Calculated properties

revPBE run on MgHgZnO3 [No. 156] finished: volume per atom = 14.2 Å3/atom
MACE-MPA-0 (machine-learned potential) run on Fe5Pt3 [Im-3m] finished: volume per atom = 13.8 Å3/atom
r²SCAN run on B2 AuZn, under biaxial strain of -3.6% in the (001) plane finished: volume per atom = 15.7 Å3/atom [lab value: unstrained AuZn (Pm-3m): volume = 15.48 Å³/atom (diffraction)]
PET-OMat-S+D3(BJ) (machine-learned potential) run on MgCd2Te3 [No. 156] finished: volume per atom = 34.1 Å3/atom
PET-OMAD-S (machine-learned potential) run on Sn3GeSi2N8 [Imm2], -1.6% biaxial strain in the (010) plane finished: volume per atom = 10.7 Å3/atom
PET-OMAD-S+D3(BJ) (machine-learned potential) run on rhombohedral BiAlO3 [No. 161], under biaxial strain of -1.5% in the (0001) plane finished: volume per atom = 10.5 Å3/atom
MACE-MPA-0 (machine-learned potential) run on KBiTi2O6 [No. 225] finished: volume per atom = 12.0 Å3/atom
MACE-MPA-0+D3(BJ) (machine-learned potential) run on w-aluminum nitride finished: volume per atom = 10.4 Å3/atom [lab value: volume = 10.43 Å³/atom (diffraction)]
r²SCAN run on TaNb2C3 [No. 71], under biaxial strain of +2% in the (001) plane finished: volume per atom = 11.5 Å3/atom
vdW-DF2 run on 1T-hafnium diselenide finished: volume per atom = 28.0 Å3/atom
GGA-PBE run on BiGaO3 [C2/m] finished: volume per atom = 13.8 Å3/atom
r²SCAN run on CaFCl [No. 194] finished: volume per atom = 18.1 Å3/atom [lab value: CaFCl (P4/nmm): volume = 17.23 Å³/atom (diffraction)]